Simulation summary

B2PSb (R3m), uniaxial strain ∥ [11-20]: +2%, transverse dimensions constant by HSE06 -> calculated band gap 0.77 eV
AgBr3 (R-3m) by HSE06 -> calculated band gap 1.54 eV
Mg2Y2LuIn (P-3m1), +0.75% equibiaxial strain in (0001) by HSE06 -> calculated band gap 0.00 eV
Ba3NiO4 (R-3c), +2.4% axial strain in the [11-20] direction by HSE06 -> calculated band gap 3.51 eV
Ga3AsBi2 (I-4m2), at the lattice parameters of Ga3AsSb2 by r2SCAN -> calculated band gap 0.00 eV
Sn3HfO8 (Immm) by AM05 -> calculated band gap 1.78 eV
chalcopyrite cadmium germanium arsenide (I-42d) by r2SCAN (remark: doubtful: the gap is so narrow that the bands may be crossed or inverted) -> calculated band gap 0.10 eV [experiment: band gap = 0.57 eV]
iron diboride (Pnma), at p = 15 GPa by PBE0 -> calculated band gap 1.85 eV
rhombohedral molybdenum disulfide by PBE0 -> calculated band gap 2.09 eV
ZrTa2W3 (P4/mmm) by HSE03 -> calculated band gap 0.00 eV
ScPtCu (I4mm) by TM -> calculated band gap 0.00 eV
Al3GaO4 (P1), -2.4% uniaxial strain along [001] by evGW@r²SCAN -> calculated band gap 4.90 eV
Ti2As (P-62m) by r2SCAN -> calculated band gap 0.00 eV
ordered Ta0.25Nb0.75Mo (Pmmm), -0.8% axial strain in the [010] direction by HISS -> calculated band gap 0.00 eV
Cu6InSn (Fm-3m) by PBEsol -> calculated band gap 0.00 eV
InGa2Al3As6 (P3m1) by DD-RSH-CAM -> calculated band gap 1.47 eV
Cd2Mg2S3Te (R3m) by mBEEF -> calculated band gap 0.96 eV
Y4InAl2N7 (R3m) by HSE06 -> calculated band gap 1.87 eV
CsClF6 (R-3), (0001) biaxial strain, ε∥ = +1.6%, ε⊥ = 0 by DD-RSH-CAM+SOC -> calculated band gap 7.11 eV
Ba2GeSiN4 (I-4) by HSE06 -> calculated band gap 3.53 eV
NaAlSnTe3Se (P1) by HSE06 -> calculated band gap 2.08 eV
PbVO2H (P4/mmm) by HSE06 (remark: not the ground state; doubtful) -> calculated band gap 1.18 eV
Ba3SrZn2P2Sb2 (Pm) by r²SCAN+SOC -> calculated band gap 0.70 eV
Sc2TeS2 (Cc) by HSE06 -> calculated band gap 0.89 eV